Simulation summary

| crystal | functional | mean atomic volume [Å³/atom] | experimental value |
|---|---|---|---|
| rock-salt InP | HSEsol | 20.0 | InP (F-43m): volume 25.27 Å³/atom (diffraction) |